VTa4NbC6 (P-3m1) by MS-PBEl => ΔHf -0.5 eV/atom
InSiP (R3m) by DFT-PBEsol (remark: doubtful) => CBM effective mass 0.18 m₀
GaCd₂LiS₄ (I4̄2m), +3% (001) biaxial strain, out-of-plane dimension fixed by PET-OMat-S (machine-learned potential) (remark: without LO-TO splitting) => maximum zone-center phonon frequency (no LO-TO splitting) 300 cm⁻¹
Mg₂Cd₃STe₄ (R3m) by PET-OMAD-S+D3(BJ) (machine-learned potential) => Voigt–Reuss–Hill shear modulus 12.04 GPa, Young's modulus (Voigt–Reuss–Hill average) 33.10 GPa, elastic stiffness coefficient c11 63.57 GPa, elastic stiffness coefficient c12 34.96 GPa, elastic stiffness coefficient c13 32.10 GPa, elastic stiffness coefficient c33 70.89 GPa
MoGeSi (Fdd2) by DFT-HSE06 => ΔHf -0.2 eV/atom
SnRu₂Mn (R3̄m) by N12 => average volume per atom 15 Å³ per atom
NiMo₃Nb₄ (Pmmm) by DFT-HSE06 => compression modulus 223 GPa
Al₅As₃Sb₂ (R3m) by DFT-HSE06 => ΔHf -0.5 eV/atom
SrBaI₂Cl₂ (R3m) by DFT-PBEsol => CBM effective mass 0.77 m₀
LaZnIn2 (P4/mmm) by DFT-PBEsol => Debye temperature from elastic wave velocities 257.7 K
Au₅Pt (C2/m) by DFT-HSE06 => average volume per atom 17 Å³ per atom
Al₃Ru₂ (I4/mmm), under uniaxial strain of +2% in the [100] direction, other dimensions fixed by PET-OMat-S (machine-learned potential) => strain energy Es 4.713 meV per atom, uniaxial normal stress (compression negative) 5.388 GPa
Fr2NaGaF6 (Fm-3m) by DFT-PBEsol => CBM effective mass 0.42 m₀
Sn2CGe (Fmm2) by SevenNet-0 (machine-learned potential) => Voigt–Reuss–Hill shear modulus 6.64 GPa, Young's modulus (Voigt–Reuss–Hill average) 18.60 GPa, Voigt-Reuss-Hill Poisson ratio ν_VRH 0.400, polycrystalline longitudinal sound velocity 2.837 km s⁻¹, transverse acoustic velocity vT in polycrystalline form 1.159 km s⁻¹, Debye temperature from elastic wave velocities 130.1 K
Ga₂Pt₄YCa (P6̄m2) by WC => calculated band gap Eg 0.0 eV
AlYTe₃ (P2₁/m) by DFT-r2SCAN => average of the 6 shortest interatomic distances from the Y site 3.107 Å
PbS (P2₁/m) by DFT (LDA) => average volume per atom 27 Å³ per atom; vs observed: PbS (Fm-3m): volume = 26.06 Å³/atom (250 K, diffraction)
Cu3AsTe2Se2 (C2), +3% uniaxial strain along [001], other dimensions held by SevenNet-l3i5 (machine-learned potential) (remark: without LO-TO splitting) => maximum zone-center phonon frequency (no LO-TO splitting) 182 cm⁻¹
Zr8Sn3Ge (I4mm) by HSE12s => calculated band gap Eg 0.0 eV
Ag₄Nb (I4/m), biaxially strained by -2% in the (001) plane by DFT-r2SCAN => density of electronic states g(E) within roughly 0.2 eV on either side of the Fermi level 0.806 states/eV per atom, strain energy Es 4.586 meV per atom, ⟨σ∥⟩ (tension positive) -2.508 GPa
WO₃ (P4̄2₁m) by PET-MAD-S 1.6 (machine-learned potential) => average volume per atom 14 Å³ per atom; vs observed: WO3 (P21/c): volume = 13.24 Å³/atom (diffraction)
ZnBa₂O₃ (Immm) by MACE-MPA-0 (machine-learned potential) => ΔHf -2.0 eV/atom
YTa2Si2C (P4/mmm), on the lattice of YMo2Si2C by SCAN+rVV10 => density of electronic states g(E) within roughly 0.2 eV on either side of the Fermi level 0.360 states/eV per atom
SnMnO₃ (R3̄), fixed MgSnO₃ cell by r2SCAN+rVV10 => total magnetic moment per atom 1.0 μB/atom